DFT results

Crystal; Symmetry; System; Functional; Remark; Result; measured
ε-TiH2; I4/mmm; (101) surface, 5.1 Å film; r2SCAN; -; workfunction 4.1 eV; -
Cd4S2SeTe; Cm; (010) surface, 6.4 Å film; r2SCAN; -; specific surface energy 0.3 J/m2; -
Bi2Sb2Se3Te3; -; neutral tellurium on the selenium site (Te_Se) (next to 1 Bi and 2 Sb) in a sheet, 20-atom cell; LDA; doubtful; E_vac − E_CBM 5.1 eV; -
trigonal SnGe13Si2; P3m1, trigonal; neutral tin vacancy (V_Sn), 64-atom cell; r2SCAN; doubtful: the moment doesn't fit the electron count, so bands are partly filled on this k-mesh; "total spin moment per cell 1.556 μ_B; maximum atom-resolved spin moment 0.166 μ_B"; -
orthorhombic CuCoSi2(010); Pmc2_1, orthorhombic; 11.3 Å film; r2SCAN; doubtful: it includes the strain energy of another functional's geometry; specific surface energy 1.8 J/m2; -
rhombohedral Mo2WNb2(0001); R-3m, rhombohedral; 9.2 Å film; optB86b-vdW; -; calculated band gap 0.0 eV; -
delafossite InCuO2(10-10); -; 3.8 Å film; PBEsol; -; "mean distance to the closest neighbouring atom 1.856 angstrom; z_max − z_min of the slab's atomic positions 2.798 angstrom; shortest interatomic distance 1.718 angstrom"; -
MgZn3S3Se; Cm; (010) surface, 7.8 Å film; PBE+D3; -; E_vac − E_CBM 3.2 eV; -
wurtzite GaAs; P63mc; (11-20) surface, 8.0 Å film; PBEsol; -; "mean distance to the closest neighbouring atom 2.436 angstrom; z_max − z_min of the slab's atomic positions 6.465 angstrom; shortest interatomic distance 2.419 angstrom"; -
tetragonal PdNbY; I4mm, tetragonal; -; PBEsol; without LO-TO splitting; highest phonon wavenumber at q = 0 (without LO–TO splitting) 201 cm^-1; -
ZnLiP; -; (110)-oriented slab, about 14 Å thick, with Cu for the outermost Li; PBE; -; E_vac − E_CBM 4.1 eV; -
orthorhombic HgCd2SSe2(100); Imm2, orthorhombic; 6.4 Å film; PBE+D3; doubtful: it includes the strain energy of another functional's geometry; specific surface energy 0.5 J/m2; -
orthorhombic Ti2WHfO8; Pmm2, orthorhombic; titanium-site indium (In_Ti) (site 1 of 2), 1 in 4; WC; doubtful: it includes the strain energy of another functional's geometry; ΔE_sub 4.3 eV; -
monoclinic Mo3SeS5; Cm, monoclinic; 2D form, 1 layer; SCAN; doubtful; E_vac − E_CBM 4.1 eV; -
MoSeTe; -; 2D form; HSE06@PBE; doubtful; ionization potential (IP) 5.6 eV; -
monoclinic Ti2HfN3; P2/m, monoclinic; nitrogen-site carbon (C_N) (site 2 of 4), 8.33% C; r2SCAN; -; average DOS within approximately ±0.4 eV of the Fermi level 0.383 states/eV per atom; -
monoclinic MoTaO4; P2_1/c, monoclinic; -; PBE; -; magnetization M 0.5 μB per atom; -
YSc5N6; Cmmm; (010) surface, 13.6 Å film; PBEsol; -; calculated band gap 0.0 eV; -
β-Si3N4; P63/m; -; PET-MAD-S 1.6+D3(BJ) (machine-learned potential); -; mean atomic volume 10 Å3/atom; volume 10.39 Å³/atom (150 K, diffraction)
rhombohedral AlScO3(11-20); R3c, rhombohedral; 10.2 Å film; PBE; -; specific surface energy 1.4 J/m2; -
Pt3SSe5; P31m; sheet, 2 layers; PBE; doubtful; E_vac − E_CBM 4.7 eV; -
rhombohedral AlZn(11-20); R-3m, rhombohedral; 5.7 Å film; PBE; doubtful: the k-mesh, or the interpolation on it, may be too coarse; average DOS within approximately ±0.2 eV of the Fermi level 0.331 states/eV per atom; -
YSi2TaO8; I-4; neutral Si vacancy (site 1 of 2), 24-atom cell, from the pure elements; PBEsol; -; defect formation energy 13.8 eV; -
GaSbP6; R3m; (11-20) surface, 18.2 Å film; LDA; doubtful: it includes the strain energy of another functional's geometry; specific surface energy 0.6 J/m2; -